Calculated properties

1. BaAl2HfO6 (space group R32): PBE hole mass (harmonic mean over directions) 1.075 m_e
2. Cs2 F6 Pb1 (space group Fm-3m, cubic), at 0.5 GPa: r2SCAN volume 21.1 Å³ per atom
3. C1 O1 V2 (space group R-3m, rhombohedral), at 1.5 GPa: LDA volume 8.7 Å³ per atom
4. O6 Si2 Ti1 (space group C222, orthorhombic), P2 order with 67% unlike pairs: MACE-MPA-0 (machine-learned potential) volume 15.9 Å³ per atom
5. Al1 Ga2 N3 (space group Immm, orthorhombic), -3% uniaxial strain along [100]: GW (G0W0@PBE) computed band gap 2.34 eV [measured: Al1 Ga2 N3 (alloy, P63mc): band gap 4.09 eV (film, photoluminescence peak)]
6. Sn5ZnO6 (space group P-3m1): SevenNet-0 (machine-learned potential) formation energy -0.88 eV per atom
7. Ge4 Ni3 Pt1 (space group P4/mmm, tetragonal), at 10 GPa: PBEsol change in volume -5.466 %
8. Ge2 Mg1 Sn1 Te5 (space group P3m1, trigonal): rev-vdW-DF2 volume 28.5 Å³ per atom
9. face-centered cubic Ti: TPSS bulk modulus 113 GPa [measured: Ti (P63/mmc): bulk modulus 106.4 GPa (polycrystal, 293 K, resonant ultrasound spectroscopy)]
10. alpha-CsPbCl3, +0.8% biaxial strain in the (111) plane: PBEsol volume 35.5 Å³ per atom [measured: unstrained CsPbCl3 (Pm-3m): volume 35.22 Å³/atom (diffraction)]
11. Co1 Ge2 Mn1 Ru2 (space group P3m1, trigonal): vdW-DF-cx density of states within about 0.2 eV of the Fermi level 0.474 states/eV per atom, spin polarisation near the Fermi level 71.47 %, largest spin moment on one atom 3.099 μB
12. C4 Cr1 Ti2 Zr1 (space group C2/m, monoclinic): PBEsol lattice constant a 10.15 Å, lattice constant b 3.087 Å, lattice constant c 5.286 Å, density 5.830 g/cm³, mean distance to the nearest neighbour 2.134 Å, β of the conventional cell 99.41 °
13. 3R-MoS2 (space group R3m, rhombohedral): PBE+D3(BJ) lattice constant a 3.152 Å, lattice constant c 17.95 Å, density 5.163 g/cm³, mean distance to the nearest neighbour 2.399 Å, shortest distance from Mo to another atom 2.399 Å [measured: a = 3.16, c = 18.45 Å (rhombohedral), density 5.0098 g/cm³ (3R, single crystal)]
14. C1 N7 Zr8 (space group C2/m, monoclinic), +2.4% uniaxial strain along [100]: PET-MAD-S 1.6 (machine-learned potential) volume 12.4 Å³ per atom
15. NiAs-type MoN (space group P63/mmc, hexagonal), +2.25% uniaxial strain along [0001], other dimensions held: PBEsol mean distance to the nearest neighbour 2.178 Å, shortest distance from N to its first shell of neighbours 2.178 Å, longest distance from N to its first shell of neighbours 2.178 Å
16. Mo1 Re1 S8 Ta2 (space group Cm, monoclinic), +2.4% biaxial strain in the (100) plane: r2SCAN+D3(BJ) energy relative to the unstrained cell 17.04 meV/atom, mean in-plane stress, positive in tension 6.176 GPa
17. C3 Si2 Sn1 (space group Cm, monoclinic), -0.75% biaxial strain in the (001) plane: r2SCAN hole mass (harmonic mean over directions) 0.445 m_e
18. Co1 Cu1 (space group P63/mmc, hexagonal), +0.5% biaxial strain in the (0001) plane: PBEsol lattice constant a 2.475 Å, lattice constant c 8.312 Å, density 9.223 g/cm³, mean distance to the nearest neighbour 2.475 Å, shortest distance from Cu to its first shell of neighbours 2.475 Å, longest distance from Cu to its first shell of neighbours 2.522 Å
19. stannite Ag2CdSnSe4: PET-OMat-S (machine-learned potential) volume 28.9 Å³ per atom
20. dhcp Au, started as P63/mmc: PBEsol volume 17.0 Å³ per atom [measured: Au (Fm-3m): volume 16.88 Å³/atom (293 K, diffraction)]
21. Pt1 S2 Se4 Ti2 (space group P3m1, trigonal), on the lattice of Sn2PtS2Se4: r2SCAN+rVV10 computed band gap 0.00 eV
22. N2 Nb1 Zr1 (space group P-6, hexagonal): SevenNet-l3i5 (machine-learned potential) (remark: without LO-TO splitting) highest zone-center phonon frequency 632 cm⁻¹
23. C1 Hf2 N1 (space group P4/mmm, tetragonal), +1% biaxial strain in the (100) plane: WC density of states within about 0.2 eV of the Fermi level 0.229 states/eV per atom, mean Fermi velocity 8.770 10⁵ m/s
24. Janus SnSSe, +1.2% biaxial strain in the (0001) plane: PBEsol+D3(BJ) energy relative to the unstrained cell 2.453 meV/atom, mean in-plane stress, positive in tension 1.481 GPa
25. Ir1 Pd1 Si1 (space group Amm2, orthorhombic): PBEsol formation energy -0.53 eV per atom
26. WSSe, sheet, -1.5% biaxial strain in its plane: PBEsol (remark: doubtful) ionization potential 5.04 eV
27. Ga8 Pb3 (space group Immm, orthorhombic): PBEsol volume 21.9 Å³ per atom
28. Au3 Sn1 (space group Fm-3m, cubic), on the lattice of Au3Pb: PET-OMat-S (machine-learned potential) lowest optical phonon at the zone centre (negative if imaginary) 54.40 cm⁻¹
29. monoclinic HfO2: PBEsol shortest distance from Hf to its first shell of neighbours 2.048 Å, longest distance from Hf to its first shell of neighbours 2.226 Å
30. Ge4 Si3 Sn3 (space group Cm, monoclinic): r2SCAN+rVV10 mean electron effective mass 0.14 electron masses
31. C2 Si1 Zr1 (space group P3m1, trigonal): GLLB-SC (remark: doubtful) mean electron effective mass 0.74 electron masses
32. Mg1 Sb2 Si1 (space group R3m, rhombohedral): PBE density of states within about 0.2 eV of the Fermi level 0.347 states/eV per atom, mean Fermi velocity 3.416 10⁵ m/s